When LaZnSbS (R-3m) is calculated with MACE-MPA-0 (machine-learned potential), the shear modulus (Hill average) is 16.52 GPa, the Young's modulus (Hill average) is 44.80 GPa, the elastic constant C11 is 81.68 GPa, the elastic constant C12 is 46.47 GPa, the elastic constant C13 is 32.34 GPa and the elastic constant C33 is 81.98 GPa.
When AuAg4CuSn4 (Pm) (+1% biaxial strain in the (001) plane) is calculated with MACE-MPA-0 (machine-learned potential), the volume is 22.1 Å³ per atom.
We ran r2SCAN meta-GGA on Fe8Cd (I4/mmm) and found that its volume is 12.7 Å³ per atom.
We ran HSE06 hybrid DFT on SiSn (F-43m) (+1.5% biaxial strain in the (111) plane, other dimensions held) and found that its calculated smallest direct gap is 1.090 eV, its hole mass (harmonic mean over directions) is 0.121 m_e, its energy relative to the unstrained cell is 5.970 meV/atom and its mean in-plane stress, positive in tension is 2.326 GPa.
We ran HSE06 hybrid DFT on Ag3NbSe3Te (R3m) and found that its calculated band gap is 2.04 eV.
We ran MACE-MPA-0 (machine-learned potential) on AgCu2MnSe4 (P1) and found that its transverse speed of sound in a polycrystal is 1.488 km/s and its elastic Debye temperature is 176.0 K.
Measurements on Cr (Im-3m) find a volume of 11.99 Å³/atom (diffraction). We ran DFT (PBEsol) on hcp elemental chromium and found that its volume is 11.5 Å³ per atom.
When MgHF (Pmn21) is calculated with r2SCAN meta-GGA, the volume is 10.4 Å³ per atom.
We ran r²SCAN-L on AmO2 (I41/amd) (remark: doubtful) and found that its calculated band gap is 0.00 eV.
We ran HSE06 hybrid DFT on MnAgCuAl (F-43m) and found that its net moment is 1.02 μB per atom.
When K2AgAuS2 (C2/m) is calculated with r²SCAN+D3(BJ), the energy of formation is -0.87 eV per atom.
We ran r2SCAN meta-GGA on Fe2Li6CuAg (Cm) and found that its energy of formation is 0.13 eV per atom.
When Cu2HgGeSe2Te2 (Fmm2) is calculated with DFT (PBEsol), the volume is 25.4 Å³ per atom.
We ran r²SCAN+D3(BJ)-ATM on Ti2AlRuN4 (P-6m2) and found that its energy of formation is -0.87 eV per atom.
When Y3Fe2Au (P4/mmm) (on the lattice of Y3Ru2Au) is calculated with DFT (PBEsol), the net moment is 0.41 μB per atom.
We ran r2SCAN meta-GGA on HfTa2Fe3 (P4/mmm) and found that its elastic constant C13 is 115.8 GPa, its elastic constant C33 is 313.8 GPa, its elastic constant C44 is 76.39 GPa, its largest spin moment on one atom is 1.490 μB, its Poisson's ratio (Hill average) is 0.299 and its longitudinal speed of sound in a polycrystal is 4.754 km/s.
When Cs2LiCrH6 (P-3m1) (spins alternating (0001) planes) is calculated with ωB97X, the net moment is 0.00 μB per atom.
When Ag3LaAs2 (P-3m1) is calculated with r2SCAN meta-GGA, the energy of formation is -0.59 eV per atom.
When NaAg3C4N4S4 (P1) is calculated with DFT (PBEsol), the mean electron mass is 1.28 electron masses.
When Ni4BSi (P4/mmm) is calculated with PBEsol+DMFT, the calculated band gap is 0.00 eV.
When Ni3CdAl2 (P4/mmm) is calculated with r2SCAN meta-GGA, the energy of formation is -0.46 eV per atom.
We ran DFT (PBEsol) on Na4Y2ScInS8 (C2/m) (+3% biaxial strain in the (100) plane) and found that its onset of strong absorption (10 per μm) is 2.533 eV, its reflectance at 589 nm is 23.91 %, its refractive index at 589 nm is 2.910, its extinction coefficient at 589 nm is 0.099, its refractive index at 193 nm is 2.025 and its extinction coefficient at 193 nm is 1.746.
When MgZn2InGaO6 (Pm) (+1.5% biaxial strain in the (001) plane) is calculated with r2SCAN meta-GGA, the longest distance from In to its first shell of neighbours is 2.259 Å and the strain normal to the (001) plane is -1.268 %.
We ran DFT (PBEsol) on In2Au4SbBi (Fmmm) (remark: doubtful: the k-mesh, or the interpolation on it, may be too coarse) and found that its lattice constant a is 7.650 Å and its lattice constant b is 8.451 Å.
We ran DFT (PBEsol) on PtNi3Si2 (P-6m2) (at 4.5 GPa) and found that its volume is 11.6 Å³ per atom.
When Zr3TiO8 (I-42m) (+1.6% biaxial strain in the (001) plane, other dimensions held) is calculated with revM06, the calculated smallest direct gap is 7.263 eV.
We ran DFT (PBEsol) on Ti2PtSiGe (I4/m) and found that its density of states within about 0.4 eV of the Fermi level is 0.645 states/eV per atom.
When NbMo3CN3 (P3m1) (+0.8% biaxial strain in the (0001) plane) is calculated with AM05, the density of states within about 0.2 eV of the Fermi level is 0.349 states/eV per atom.
When CaGa (Pnma) is calculated with r2SCAN meta-GGA, the density is 3.468 g/cm³, the mean distance to the nearest neighbour is 2.860 Å, the lattice constant a is 8.115 Å, the lattice constant b is 4.305 Å, the lattice constant c is 6.021 Å and the mean distance from the Ga site to its 2 nearest neighbours is 2.592 Å.
We ran DFT (PBEsol) on CoNi2Ge4 (R-3m) and found that its density of states within about 0.2 eV of the Fermi level is 0.417 states/eV per atom.
We ran PBEsol+D3(BJ) on Ga2TeS (R3m) (-1% uniaxial strain along [1-100]) and found that its volume is 24.2 Å³ per atom.
When CuSc2AlO5 (P3m1) is calculated with BEEF-vdW (remark: doubtful: it relaxed to a cell whose proportions differ from the given one's by over 8%), the volume is 12.7 Å³ per atom.